Q: What does DFT-HSE06 give for Cs4HClBr2 (space group P2/m)?
A: The calculated widest band gap in the vicinity of the Fermi level is 4.192 eV and the calculated highest occupied to lowest unoccupied eigenvalue gap is 4.192 eV.

Task: estimate the SCAN0 result for Cd$_5$Se$_3$Te$_2$ (space group I$\bar{4}$m2).
Answer: calculated widest band gap in the vicinity of the Fermi level 2.067 eV and calculated highest occupied to lowest unoccupied eigenvalue gap 2.067 eV
Measurements on CdSe0.6Te0.4 (hexagonal, P63mc) find a band gap of 1.55 eV (film, optical absorption).

Task: estimate the DFT-HSE06 result for a neutral Ni vacancy (site 2 of 2) in MgNi2IrO6 (space group R3) (40-atom cell) (remark: doubtful).
Answer: calculated widest band gap in the vicinity of the Fermi level 0.302 eV, calculated highest occupied to lowest unoccupied eigenvalue gap 0.302 eV, net spin magnetisation per cell 6 μ_B and maximum site-projected spin moment 1.550 μ_B

Q: What does DFT-r2SCAN give for substitutional germanium on the indium site (Ge$_{\mathrm{In}}$) (next to 4 As) in In$_2$PAs (space group Pmn2$_1$) (1 in every 16 substituted) (remark: doubtful)?
A: The calculated widest band gap in the vicinity of the Fermi level is 0.232 eV.

Task: estimate the DFT-HSE06 result for substitutional ruthenium on the gallium site (Ru$_{\mathrm{Ga}}$) (site 2 of 2) in CaGa$_4$O$_7$ (space group C2/c) (1 in every 16 substituted).
Answer: calculated widest band gap in the vicinity of the Fermi level 2.278 eV, calculated highest occupied to lowest unoccupied eigenvalue gap 2.278 eV and net spin magnetisation per cell 1 μ_B

Q: What does evGW0@r2SCAN give for substitutional iridium on the rhodium site (Ir$_{\mathrm{Rh}}$) in CuRhSiS$_4$ (space group Imma) (1 in every 4 substituted)?
A: The calculated widest band gap in the vicinity of the Fermi level is 1.640 eV and the calculated highest occupied to lowest unoccupied eigenvalue gap is 1.640 eV.

Task: estimate the DFT-r2SCAN result for substitutional arsenic on the antimony site (As$_{\mathrm{Sb}}$) in Ga$_4$SnSb$_2$Se (space group I$\bar{4}$2m) (1 in every 10 substituted).
Answer: calculated widest band gap in the vicinity of the Fermi level 0.307 eV and calculated highest occupied to lowest unoccupied eigenvalue gap 0.307 eV

Task: estimate the DFT-HSE06 result for Zn substituting for Au in Cs5AuO2Se (space group P4/mmm) (1 in 4).
Answer: calculated widest band gap in the vicinity of the Fermi level 1.725 eV and maximum site-projected spin moment 0.020 μ_B

Q: What does DFT (LDA) give for chalcopyrite magnesium germanium diphosphide?
A: The calculated widest band gap in the vicinity of the Fermi level is 1.321 eV and the calculated highest occupied to lowest unoccupied eigenvalue gap is 1.321 eV.
When MgGeP2 (sphalerite, F-43m) is measured, the band gap is 2.0 eV.

Task: estimate the DFT-HSE06 result for substitutional copper on the zinc site (Cu$_{\mathrm{Zn}}$) (site 1 of 6) in Mg$_2$Zn$_6$S$_7$Se (space group Cm) (1 in every 12 substituted) (remark: doubtful: a missing or small moment may come from starting with too little spin, or none).
Answer: calculated widest band gap in the vicinity of the Fermi level 2.883 eV and calculated highest occupied to lowest unoccupied eigenvalue gap 0.000 eV

Q: What does B3PW91 give for CsGdMnSe$_3$ (space group Cmcm) (remark: not the ground state)?
A: The calculated widest band gap in the vicinity of the Fermi level is 2.377 eV, the calculated highest occupied to lowest unoccupied eigenvalue gap is 2.377 eV and the maximum site-projected spin moment is 6.885 μ_B.

Task: estimate the DFT-HSE06 result for neutral V_Hg (next to 2 S and 2 Se) in orthorhombic Hg₃SSeTe (space group Imm2, orthorhombic) (30-site supercell).
Answer: calculated widest band gap in the vicinity of the Fermi level 0.251 eV and calculated highest occupied to lowest unoccupied eigenvalue gap 0.000 eV